Computed values

| Formula | Symmetry | System | Functional | Remark | Result | experimental value |
|---|---|---|---|---|---|---|
| ZrSiC2 | P63mc | - | TPSS | - | volume 13.4 Å³ per atom | - |
| beryllium cobalt oxide BeCo2O4 | Fd-3m | - | PBE+U | - | formation energy -1.82 eV per atom | - |
| tin silicide Sn5Si3 | P1 | -0.8% biaxial strain in the (001) plane | DFT (PBEsol) | - | density of states within about 0.2 eV of the Fermi level 0.286 states/eV per atom; energy relative to the unstrained cell 0.994 meV/atom; mean in-plane stress, positive in tension -0.782 GPa | - |
| palladium cobalt silicide PdCoSi4 | R-3m | - | vdW-DF-cx | - | density of states within about 0.2 eV of the Fermi level 0.177 states/eV per atom | - |
| B2 CsI | - | - | DFT-LDA | - | volume 43.4 Å³ per atom | volume = 47.62 Å³/atom (diffraction) |
| La2YAlO6 | P4/mmm | - | DFT (PBEsol) | - | electron effective mass 0.63 electron masses | - |
| NiAs-type CrSb | - | - | r2SCAN meta-GGA | - | magnetic moment 1.54 μB per atom | - |
| HfZrO4 | I41/a | +1.6% uniaxial strain along [001], other dimensions held | optB88-vdW | - | theoretical band gap 4.39 eV | - |
| double perovskite FeCrLa2O6 | R-3 | -1% uniaxial strain along [0001] | MACE-MPA-0 (machine-learned potential) | not the ground state | volume 12.4 Å³ per atom | - |
| cubic perovskite CdCsF3 | Pm-3m | +3% biaxial strain in the (111) plane, other dimensions held | r2SCAN meta-GGA | - | theoretical smallest direct gap 4.814 eV | - |
| V5B2Si T2 phase | - | - | WC | - | theoretical band gap 0.00 eV | - |
| ZrSiO4 | P2 | - | HSE06@PBE | - | theoretical band gap 6.61 eV | ZrSiO4 (I41/amd): band gap = 7.1 eV (estimate from synchrotron-excited luminescence spectra) |
| strontium hafnium ruthenium oxide Sr2HfRuO6 | P4/mmm | - | DFT (PBE) | - | density of states within about 0.2 eV of the Fermi level 0.264 states/eV per atom | - |
| La2Mn2O3Se2 | I4/mmm | spins alternating (101) planes | DFT (PBE) | - | theoretical band gap 0.46 eV | La2Mn2O3Se2 (I4/mmm): optical gap = 1.38 eV (powder, absorption onset) |
| Bi2S3 | - | sheet | WC | - | ionization energy 6.65 eV | - |
| SnHf2GeO8 | Immm | -1.2% uniaxial strain along [100] | DFT (PBEsol) | - | volume 11.5 Å³ per atom | - |
| indium gallium aluminum oxide In2GaAlO6 | R3 | +1.2% uniaxial strain along [1-100] | MACE-MPA-0 (machine-learned potential) | - | energy relative to the unstrained cell 1.137 meV/atom; uniaxial stress, positive in tension 2.747 GPa | - |
| cubic TaBiBa2O6 | Fm-3m | -1.5% uniaxial strain along [001] | DFT (PBE) | - | lowest optical phonon at the zone centre (negative if imaginary) -142.2 cm⁻¹ | - |
| Fe-Co-Pd compound Fe2CoPd | P4/mmm | - | DFT (PBEsol) | - | magnetic moment 1.91 μB per atom | - |
| Sr-Al compound SrAl4 | I4/mmm | +0.8% biaxial strain in the (100) plane | PET-MAD-S 1.6 (machine-learned potential) | without LO-TO splitting | highest zone-center phonon 348 cm⁻¹ | - |
| barium iron oxide BaFeO3 | P63/mmc | - | DFT (PBEsol) | - | lattice constant a 5.640 Å; lattice constant c 4.751 Å; density 6.120 g/cm³; mean distance to the nearest neighbour 2.068 Å; shortest distance from Ba to its first shell of neighbours 2.825 Å; longest distance from Ba to its first shell of neighbours 2.981 Å | BaFeO3 (perovskite type): density = 6.303 g/cm³ (X-ray cell volume) |
| scandium vanadium cadmium oxide ScV3CdO8 | Cmc21 | - | PBE+U | - | volume 12.2 Å³ per atom | - |
| rutile GeO2 | P42/mnm | started as rutile | HSE06@PBE | - | theoretical band gap 3.42 eV | band gap = 4.68 eV (rutile) |
| Lu-Dy-Fe compound LuDyFe4 | F-43m | +1.2% biaxial strain in the (001) plane | SCAN | - | magnetic moment 0.45 μB per atom | - |